HSE03 predicts that fluorite titania has a calculated energy gap of 2.4 eV. As measured, TiO2 (anatase, I41/amd) has a band gap of 3.2 eV.
CHGNet 0.3.0 (machine-learned potential) gives monoclinic manganese thiochromite (C2/m) (+2.4% uniaxial strain along [010]) a mean atomic volume of 18 A^3/atom. In the lab, unstrained MnCr2S4 (Fd-3m) shows a volume of 18.45 Å³/atom (diffraction).
PBE+D3(BJ) predicts that Ga3Al3As5Sb (Cm) (+2% biaxial strain in the (001) plane) has an orientationally averaged effective hole mass (harmonic average) of 0.118 m_0, a total energy per atom referenced to zero strain of 8.394 meV/atom and an average in-plane stress (tensile positive) of 2.760 GPa.
DFT (PBEsol) predicts that rhombohedral La₂ScAlO₆ (R-3) (-0.5% uniaxial strain along [1-100]) has a mean atomic volume of 12 A^3/atom.
PBE+D3(BJ) predicts that monoclinic ordered Sn₀.₅Ge₁.₅SiN₄ (Pm) (+0.8% uniaxial strain along [100]) (remark: doubtful) has an orientationally averaged effective hole mass (harmonic average) of 1.658 m_0.
r2SCAN meta-GGA gives cubic Hf₃InN₄ (Pm-3m) a ΔEf of -1.3 eV per atom.
DFT-LDA gives trigonal Sc₂Ge₂S₅ (P-3m1) a ΔEf of -1.3 eV per atom.
DFT (PBEsol) predicts that B3N2Sb (P3m1) has a ρ_calc of 5.087 g cm⁻³, a mean nearest-neighbour distance of 1.697 angstrom, a lattice parameter a of 2.698 angstrom, a lattice parameter c of 9.437 angstrom and an average distance from the Sb site to its 4 nearest neighbors of 2.624 angstrom.
DFT (PBE) predicts that a two-dimensional (2D) nanosheet of molybdenum diselenide has a mean nearest-neighbour distance of 2.541 angstrom, a separation of the outermost nuclei along the surface normal of 3.339 angstrom, a lattice parameter a of 3.317 angstrom and an average distance from the Se site to its 3 nearest neighbors of 2.541 angstrom.
HSE06@PBE gives orthorhombic silicon dioxide (Ima2) a calculated minimum direct band gap of 7.646 eV. As measured, SiO2 (P42/mnm) has an optical gap of 8.75 eV (single crystal, 290 K, optical absorption threshold).
GW (G₀W₀@PBE) predicts that wurtzite aluminum nitride (P6₃mc) has a calculated energy gap of 5.9 eV. Experimentally, it has a band gap of 6.2 eV (wurtzite, 300 K, direct).
revTPSS gives rhombohedral ordered Cd₀.₅Zn₀.₅Te (R3m) an orientationally averaged effective hole mass (harmonic average) of 0.194 m_0.
r²SCAN+rVV10 gives monoclinic ordered In₀.₃₇₅Ga₀.₅Al₀.₁₂₅Sb (Pm) (remark: doubtful: the gap is so narrow that the bands may be inverted) an orientationally averaged effective hole mass (harmonic average) of 0.054 m_0.
DFT (PBE) gives orthorhombic Ba₄Mg₃Fe₂As₆ (Cmcm) a net magnetization of 0.0 μB/atom.
DFT (PBE) gives Al2B3N3P2 (Cm) a ΔEf of -0.6 eV per atom.
GW (G₀W₀@PBEsol) predicts that monoclinic ordered Hf₀.₂₅Ti₀.₇₅O₂ (P2) has a calculated minimum direct band gap of 4.500 eV.
HSE06 hybrid DFT predicts that trigonal Sn₂SeCTe₅ (P3m1) (remark: doubtful: the step to a band edge, which was taken from another method's bands, may not hold here) has a calculated energy gap of 0.0 eV.
DFT (PBE) predicts that rhombohedral PbLa₂TiO₆ (R-3) has an orientationally averaged effective hole mass (harmonic average) of 0.865 m_0, a G_Hill of 41.39 GPa, a VRH Young's modulus of 108.1 GPa, a C11 of 196.6 GPa and a C12 of 93.91 GPa.
DFT (PBE) gives Mg4ZrSiO8 (C2/m) a ρ_calc of 3.705 g cm⁻³, a mean nearest-neighbour distance of 1.916 angstrom, a lattice parameter a of 10.45 angstrom, a unit-cell parameter b of 5.978 angstrom, a lattice parameter c of 6.057 angstrom and a lattice parameter β (conventional cell) of 125.3 °.
GW (G₀W₀@LDA) gives wurtzite beryllium sulphide (P6₃mc) (at 20 GPa) a calculated energy gap of 4.5 eV. As measured, BeS (F-43m) at ambient pressure has a band gap of 5.5 eV.
DFT (PBE) predicts that tetragonal ordered Sr₀.₅Ca₀.₅RuO₃ (I-42m) (+2.4% biaxial strain in the (001) plane) has a lattice parameter a of 5.621 angstrom, a lattice parameter c of 7.652 angstrom, a ρ_calc of 5.849 g cm⁻³, a mean nearest-neighbour distance of 2.071 angstrom, a shortest bond length from Sr to its first coordination sphere of 2.504 angstrom and a distance from Sr to its farthest first-shell neighbor of 2.810 angstrom.
PET-MAD-S 1.6 (machine-learned potential) predicts that TiNbAlC (P-3m1) (+0.75% biaxial strain in the (0001) plane) has a mean atomic volume of 14 A^3/atom.
DFT-LDA predicts that a two-dimensional (2D) nanosheet of ordered SnCdS₁.₅Te₀.₅ (remark: doubtful: it includes the strain energy of another functional's geometry) has a ΔEf of -0.3 eV per atom.
SevenNet-l3i5+D3(BJ) (machine-learned potential) predicts that rhombohedral ScIn₃O₆ (R32) (R32 order with 50% unlike pairs) has a bulk modulus B0 of 162 GPa.
PBE+D3(BJ) predicts that orthorhombic InAl₂As₂Sb (Imm2) has a ΔEf of -0.2 eV per atom.
MACE-MPA-0 (machine-learned potential) gives orthorhombic indium(III) antimonide (Pmmn) a mean atomic volume of 28 A^3/atom. As measured, InSb (F-43m) has a volume of 33.85 Å³/atom (diffraction).
DFT (PBEsol) predicts that cubic SrEu₃O₄ (Pm-3m) has a net magnetization of 2.6 μB/atom.
PET-OMat-S (machine-learned potential) gives α-silicon nitride (P31c) (remark: without LO-TO splitting) a highest-frequency Γ mode without LO–TO splitting of 998 cm-1. Experimentally, it has a highest zone-centre phonon of 1034 cm⁻¹ (powder, Raman spectroscopy at room temperature).
DFT (PBE) predicts that cubic ordered Mg₀.₇₅Zn₀.₂₅Se (Pm-3m) has a bulk modulus B0 of 63 GPa.
rigid-ion Morse (force field) predicts that orthorhombic ordered Ba₀.₅Sr₀.₅TiO₃ (Imm2) (+2.4% biaxial strain in the (010) plane) (remark: doubtful) has a mean atomic volume of 13 A^3/atom.
DFT (PBEsol) gives La2CoZrO6 (P4/mmm) (remark: doubtful) a net magnetization of 0.0 μB/atom.
MACE-MPA-0 (machine-learned potential) predicts that monoclinic Al₅InN₆ (P2/m) has a mean atomic volume of 9 A^3/atom.